DFT results

[DFT-PBEsol] o-terbium manganite: lattice parameter along the a axis = 5.824 angstrom, b = 7.295 angstrom, lattice constant c = 5.208 angstrom; vs experimental value: a = 5.302, b = 5.856, c = 7.401 Å (orthorhombic distorted perovskite, single crystal, 300 K, Pbnm setting, diffraction, on the paper's own axes)
[LAK] Cs2 Ge3 Se8 Zn1 (P2_12_12_1, #19): calculated electronic band gap = 1.95 eV; vs experimental value: band gap = 2.31 eV (orthorhombic)
[PBE+D3] Ba4 Ga4 Se12 Sn1 (P-42_1c, #114): ΔH_f = -1.20 eV per atom
[DFT-r2SCAN] chalcopyrite copper aluminium disulphide: V/N = 18.4 Å³ per atom; vs experimental value: volume = 18.38 Å³/atom (diffraction)
[DFT-HSE06] stannic fluoride (I4/mmm, #139): calculated E_g^dir = 6.01 eV
[BLYP] rock-salt strontium monosulfide (Fm-3m, #225): V/N = 29.0 Å³ per atom; vs experimental value: volume = 27.27 Å³/atom (diffraction)
[DFT-r2SCAN] Ba1 Hg1 Se2 (Pmc2_1, #26): lattice parameter along the a axis = 4.407 angstrom, b = 15.035 angstrom, lattice constant c = 7.679 angstrom; vs experimental value: a = 4.358, b = 14.881, c = 7.59 Å (153 K, diffraction, on the paper's own axes)
[MS2] antifluorite sodium monosulfide: calculated E_g^dir = 3.09 eV
[HSEsol] C14 ScOs2: Os spin moment = 0.20 μ_B
[DFT-r2SCAN] LiGaO2 (Pna21): high-frequency relative permittivity = 3.11; vs experimental value: electronic permittivity = 3.017 (along c, ellipsometry)
[PET-MAD (a learned potential that was trained on r2SCAN), at its own relaxed structure and not DFT's] rock-salt NaF (Fm-3m): ΔH_f = -2.96 eV per atom; vs experimental value: formation enthalpy = -576.6 kJ/mol (villiaumite)
[r2SCAN+rVV10] Ag1 Zr2 (I4/mmm, #139): lattice parameter along the a axis = 3.246 angstrom, lattice constant c = 11.984 angstrom; vs experimental value: a = 3.246, c = 12.004 Å (X-ray powder diffraction)